## orthorhombic YLaO3 [#62]
PBEsol results
remark: doubtful
hole mass (harmonic mean over directions): 2.035 m_e

## Ti4V3N7 [C2/m], -1% uniaxial strain along [100]
r²SCAN results
longest distance from N to its first shell of neighbours: 2.196 Å
mean transverse strain: 0.282 %

## rock-salt SrO
LDA results
electron effective mass: 0.51 electron masses
experiment: electron mass = 0.77 m_e (polaron, Hall mobility)

## cubic CaBa [#221]
PBEsol results
density of states within about 0.2 eV of the Fermi level: 1.692 states/eV per atom
mean Fermi velocity: 2.390 10⁵ m/s

## hexagonal MoWS4 [#187], ε_biax = -1.2% in the (0001) plane
PBEsol+SOC results
hole mass (harmonic mean over directions): 0.727 m_e

## HfSiO4 [F-43m]
PET-OMat-S (machine-learned potential) results
volume: 23 Å³ per atom
experiment: HfSiO4 (I41/amd): volume = 10.73 Å³/atom (diffraction)

## InAlO3 [Pm-3m]
PBE results
bulk modulus: 179 GPa

## GeSi4C4Sn [Imm2]
PBEsol results
remark: doubtful: the k-mesh, or the interpolation on it, may be too coarse
density of states within about 0.2 eV of the Fermi level: 0.142 states/eV per atom

## orthorhombic SnGe3O8 [#71], ε_[010] = -0.8%, uniaxial
HSE06@PBE results
calculated band gap: 3.1 eV

## rhombohedral VScAs2 [#166]
PET-OMat-S (machine-learned potential) results
remark: without LO-TO splitting
highest zone-center phonon: 250 cm⁻¹

## orthorhombic Ga2Pt2ZrSr [#44], at 0.5 gigapascals
rev-vdW-DF2 results
density of states within about 0.2 eV of the Fermi level: 0.566 states/eV per atom

## tetragonal GaAlCu2S4 [#82], ε_biax = -3% in the (001) plane
PBE results
volume: 18 Å³ per atom